Simulation summary

At the HSE06 level, chalcopyrite Ga2SbAs shows a theoretical minimum vertical band gap of 0.915 eV. In the lab, GaAs0.5Sb0.5 (alloy, F-43m) shows a band gap of 0.81 eV. At the PBEsol level, AuZn [Pmma] shows a density ρ of 14.22 g cm⁻³, a mean nearest-neighbor separation of 2.708 Å, a length of lattice vector a of 4.463 Å, a cell length b of 3.074 Å, a lattice parameter c of 4.466 Å and a mean distance between the zinc site and the 12 closest atoms of 2.835 Å. At the r2SCAN level, Ge4Sn2S4TeSe [Cm] (-1% biaxial strain in the (001) plane) (remark: doubtful: it relaxed to a cell whose proportions differ from the given one's by over 8%) shows an energy difference ΔE with respect to the unstrained lattice of 0.917 meV per atom and a mean in-plane normal stress in the tension-positive convention of -0.547 GPa. According to r2SCAN, zinc-blende BeS [F-43m] (-1% biaxial strain in the (110) plane) has an energy difference ΔE with respect to the unstrained lattice of 2.143 meV per atom and a mean in-plane normal stress in the tension-positive convention of -2.304 GPa. At the r2SCAN level, Sr2ZnO3 [Immm] shows a lowest Γ-point phonon frequency excluding acoustic modes (imaginary reported as negative) of -68.33 cm-1. According to EAM (force field), W4Ag [I4/m] has an average volume per atom of 16.5 A^3/atom. At the MACE-MPA-0 (machine-learned potential) level, MoRh2 [Cmcm] shows a Hill shear modulus of 137.0 GPa, a Hill Young's modulus E_H of 354.3 GPa, a ν (Hill average) of 0.293, a longitudinal wave speed c_L in a polycrystal of 6.380 km s⁻¹, a polycrystalline transverse sound velocity of 3.451 km s⁻¹ and a Debye temperature (elastic) of 470.0 K. According to PBEsol, ScHfC2 [P63/mmc] has a theoretical band gap E_g of 0.00 eV. At the CHGNet 0.3.0 (machine-learned potential) level, δ′-NbN (-1.5% uniaxial strain along [1-100]) shows an average volume per atom of 10.8 A^3/atom. Experiment gives unstrained NbN (P63/mmc) a volume of 10.55 Å³/atom (diffraction). According to SevenNet-l3i5 (machine-learned potential), CsTlIn2I4 [P2/m] (+0.5% uniaxial strain along [010]) has an average volume per atom of 47.9 A^3/atom. According to rMS-RPBEl, SrIn5 [F-43m] (remark: doubtful: it includes the strain energy of another functional's geometry) has a heat of formation of -0.20 eV per atom. According to r²SCAN+rVV10, AgHg2ScSe3S [Cm] (on the lattice of AgHg2GaSe3S) has a theoretical minimum vertical band gap of 1.346 eV.